First-principles data

InAlSn4P2 (P-6m2) | LDA | mean density of states in a window of roughly ±0.4 eV centred on EF: 0.429 states/eV per atom
stishovite (SiO2) (P4_2/mnm) | PBE0@PBE | theoretical widest DOS gap near the Fermi level EF: 8.588 eV | theoretical energy gap between occupied and unoccupied states: 8.588 eV [experiment: optical gap 8.75 eV (single crystal, 290 K, optical absorption threshold)]
InAlPSb (Pmm2), neutral P-on-Al antisite defect, 32-atom cell | HSEsol (remark: doubtful: the step to a band edge, which was taken from another method's bands, may not hold here) | theoretical widest DOS gap near the Fermi level EF: 0.880 eV | theoretical energy gap between occupied and unoccupied states: 0.880 eV
Hf2SnSiO8 (Pmm2) | PBE (remark: doubtful: the cell and its end members may not have kept one structure) | mixing enthalpy with respect to Pmma HfSiO4 and Pmma HfSnO4: 0.834 meV per atom
matlockite-type PbFBr, Te incorporated on the Br sublattice, 1 in 8 | vdW-DF (remark: doubtful: it includes the strain energy of another functional's geometry) | ΔE_sub: 2.9 eV
MnCoNi6 (P4/mmm), neutral Mn-on-Co antisite, 32-atom cell | PBE | average outward displacement of the defect's nearest neighbors: 0.027 Å | largest atomic shift in the host crystal: 0.028 Å
WSSe (Cm), sheet, 3 layers | rev-vdW-DF2 | hole eff. mass (directional harmonic avg.): 0.938 m₀
AlAs, (10-10) film, about 14 Å thick, with Sb for the outermost As | HSE06 | theoretical bandgap: 1.3 eV